Computed values

revPBE run on tetragonal PbTiO3 in P4mm, +1.5% uniaxial strain along [110] finished: strain-induced change in total energy = 1.653 meV/atom, longitudinal stress in uniaxial tension (+) or compression (−) = 2.431 GPa
MACE-MPA-0 (machine-learned potential) run on BaSrTi2O6 in Fm-3m, +1.5% biaxial strain in the (111) plane finished: strain-induced change in total energy = 6.387 meV/atom, average in-plane normal stress (+ tensile, − compressive) = 5.252 GPa
GGA-PBEsol run on Ca2Cd6SiGe in No. 99, uniaxial [001] strain of -1.6% finished: lattice parameter along the a axis = 6.221 angstrom, lattice parameter c = 5.912 angstrom, volumetric mass density = 6.207 g/cm³, mean NN distance = 2.755 angstrom, shortest center-to-vertex distance in the Ge coordination polyhedron = 2.563 angstrom, longest center-to-vertex distance in the Ge coordination polyhedron = 2.748 angstrom
r²SCAN run on Sc2TaVO8 in No. 82, under biaxial strain of +1.5% in the (001) plane finished: out-of-plane strain ε_⊥ for the (001) orientation = -1.062 %
MACE-MPA-0 (machine-learned potential) run on ScRh5 in No. 191 finished: elastic stiffness coefficient c44 = 54.81 GPa, Hill-averaged Poisson ratio = 0.336, polycrystalline longitudinal elastic wave velocity v_l = 5.220 km/s, transverse sound velocity v_t of the polycrystalline aggregate = 2.594 km/s, θ_D from elastic constants = 339.4 K
PBE+D3(BJ) run on WMoS2Se2 in Cm, +2.4% shear strain between [010] and [001] finished: static dielectric constant κ = 13.6
MACE-MPA-0+D3(BJ) (machine-learned potential) run on LaAlO3 in Imma, +3.6% biaxial strain in the (001) plane finished: strain-induced change in total energy = 34.09 meV/atom, average in-plane normal stress (+ tensile, − compressive) = 13.05 GPa
TPSS run on BiSb3Se2Te4, sheet finished: electron affinity (EA) = 4.34 eV
PET-OMat-S+D3(BJ) (machine-learned potential) run on tungsten disulfide (WS2) in No. 194, under biaxial strain of -1% in the (0001) plane finished: average volume per atom = 17.4 Å³ per atom; vs experiment: unstrained WS2 (P63/mmc): volume 17.68 Å³/atom (diffraction)
GGA-PBEsol run on Si2GeO6 in No. 5 (remark: doubtful) finished: m_h* (harmonic average over directions) = 3.358 m_0
SevenNet-l3i5 (machine-learned potential) run on Mn2Pd3Ag3 in No. 107, uniaxial [001] strain of +1.5% finished: average volume per atom = 16.2 Å³ per atom
GGA-PBEsol run on Ca2ZrTiO6 in No. 99 finished: CBM effective mass = 0.76 m_0
GGA-PBE run on CdMgO2 in No. 156 (remark: without LO-TO splitting) finished: highest optical phonon frequency at Γ = 533 cm-1
MACE-MPA-0 (machine-learned potential) run on Ba2RuTaO6 in No. 225 (remark: without LO-TO splitting) finished: highest optical phonon frequency at Γ = 721 cm-1
GGA-PBE run on AuBiO2 in No. 99 (remark: doubtful) finished: lattice parameter c = 3.978 angstrom
GGA-PBE run on ErMn2C2 in No. 15 finished: average volume per atom = 11.5 Å³ per atom
PBEsol+D3 run on InGaN2 in P3m1 finished: average volume per atom = 13.4 Å³ per atom
PET-MAD-S 1.6 (machine-learned potential) run on Ga2Al2NP3 in No. 8 finished: isotropic shear modulus μ (Hill approximation) = 62.00 GPa, E_Hill = 153.9 GPa, max. Γ phonon freq. (computed cell) = 603.7 cm-1, energy relative to the ordered C2 structure = 0.476 meV/atom, Hill-averaged Poisson ratio = 0.241, empirically estimated Vickers hardness = 9.362 GPa
PBEsol+D3(BJ) run on trigonal Te in P3121, -1% biaxial strain in the (0001) plane finished: average volume per atom = 30.8 Å³ per atom; vs experiment: unstrained Te (P3121): volume 33.94 Å³/atom (diffraction)
GGA-PBE run on ZrTaN2 in No. 123 finished: average volume per atom = 11.4 Å³ per atom
LDA run on Y2CdS4 thiospinel, +3% biaxial strain in (001), no Poisson relaxation finished: CBM effective mass = 0.19 m_0
r²SCAN run on copper magnesium tin sulfide (Cu2MgSnS4) in No. 164 finished: computed bandgap energy = 0.00 eV; vs experiment: Cu2MgSnS4 (I-42m): band gap 1.6 eV
GGA-PBE run on SiGe11 in No. 156, +1.5% uniaxial deformation along [11-20], cell otherwise fixed finished: strain-induced change in total energy = 2.125 meV/atom, longitudinal stress in uniaxial tension (+) or compression (−) = 1.899 GPa
GGA-PBEsol run on InScO3 in P63/mmc, +1% biaxial strain in the (0001) plane finished: average volume per atom = 12.9 Å³ per atom
GW (G₀W₀@PBE) run on hafnium titanate (HfTiO4) in No. 115 finished: computed E_g^dir = 4.007 eV
GW (G₀W₀@PBE) run on SnSiO4 in Cmmm, +0.8% biaxial strain in the (001) plane finished: computed bandgap energy = 4.04 eV
GGA-PBE run on iron metagermanate (FeGeO3) in No. 15 finished: net magnetization = 0.80 μ_B/atom
MACE-MPA-0 (machine-learned potential) run on PbZnSSe in R3m (remark: doubtful: it relaxed to a cell whose proportions differ from the given one's by over 8%) finished: elastic stiffness coefficient c11 = 45.18 GPa, elastic stiffness coefficient c12 = 48.02 GPa, elastic stiffness coefficient c13 = 5.08 GPa, elastic stiffness coefficient c33 = 18.95 GPa, elastic stiffness coefficient c44 = -17.47 GPa
CHGNet 0.3.0 (machine-learned potential) run on mercury telluride (HgTe) in No. 216 finished: isotropic shear modulus μ (Hill approximation) = 0.43 GPa, E_Hill = 1.29 GPa, elastic stiffness coefficient c11 = 25.75 GPa, elastic stiffness coefficient c12 = 24.86 GPa, elastic stiffness coefficient c44 = 0.43 GPa, Hill-averaged Poisson ratio = 0.491; vs experiment: shear modulus 14.6 GPa (290 K, Hill average from single-crystal stiffnesses), Young's modulus 39.4 GPa (290 K, Hill average from single-crystal stiffnesses), C11 54.8 GPa (zincblende, 290 K), C12 36.76 GPa (single crystal, 290 K, ultrasonic), C44 20.4 GPa (single crystal, 290 K), Poisson's ratio 0.344 (isotropic average of measured elastic constants)
PET-OMat-S (machine-learned potential) run on SnSeTe, free-standing 2D crystal finished: lowest q = 0 optical phonon frequency ν_opt (minus sign if imaginary) = 20.99 cm-1
LDA (VWN) run on Al2AsN in P4/mmm, -4.5% uniaxial strain along [100] finished: DOS within ~0.2 eV of E_F = 0.140 states/eV per atom
GGA-PBEsol run on Ti3AlN4 in No. 156 finished: volumetric mass density = 4.076 g/cm³, mean NN distance = 1.933 angstrom, lattice parameter along the a axis = 3.200 angstrom, lattice parameter c = 10.41 angstrom, average Ti-site bond length (4 nearest neighbors) = 1.972 angstrom